Simulation summary

With RPBE, we obtain for a neutral Ni vacancy (site 1 of 2) in SbNi2AlO6 in R3 (40-atom cell, from the pure elements) (remark: doubtful: it includes the strain energy of another functional's geometry) an E_form of 0.90 eV. Calculations on a Mg_Ga center in orthorhombic Al2GaN3 in No. 36 (1 in 4) with GGA-PBE (remark: doubtful) yield a total spin magnetic moment of the cell of 0.382 μ_B and a highest spin moment of any atom of 0.039 μ_B. Calculations on the (0 1 0) facet of orthorhombic Nb3Ti2CN4 in No. 71 (6.5 Å film) with GGA-PBE yield a DOS near EF (about ±0.2 eV) of 0.421 states/eV per atom. Calculations on trigonal SnHfS3Se in No. 156 with rVV10 yield an a-axis lattice constant of 3.735 Å and a cell length c of 11.98 Å. Calculations on the (100) surface of Au3In in Pmmn (7.0 Å film) with LDA yield an E_vac − EF of 5.14 eV. With r²SCAN, we obtain for monoclinic Ga3AlP2As2 in No. 6 a calculated VBM–CBM gap of 1.65 eV. With r²SCAN+D3(BJ), we obtain for monoclinic SnAl7Se6S2 in No. 8 (far pair) (remark: doubtful: the reference from which the result counts may be unsound) an E(pair) − E(isolated defects) of -0.132 eV. Calculations on rhombohedral BiAgSe2 with PET-OMat-S (machine-learned potential) yield a volume per atom of 25.2 A^3/atom. In experiments on it, the volume is 24.77 Å³/atom (diffraction). Calculations on a sheet of Sc4SeTe5 with LDA (remark: doubtful: it includes the strain energy of another functional's geometry) yield an E_form of -1.15 eV per atom. With r²SCAN, we obtain for the (110) surface of rock-salt CdS in Fm-3m (13.3 Å film) a CBM depth below vacuum of 4.89 eV. Experimentally, CdS (P63mc) has an electron affinity of 4.5 eV. With GGA-PBEsol, we obtain for the (110) surface of zinc-blende GaAs in F-43m (4.0 Å film) an ionization potential (IP) of 5.26 eV. As measured, it has an ionisation energy of 5.56 eV (single crystal, (110) face, cleaved surface, photoelectric yield). With BLYP, we obtain for the (0 1 0) facet of orthorhombic ZnPtCa2 in No. 38 (4.2 Å film) an E_vac − EF of 1.54 eV.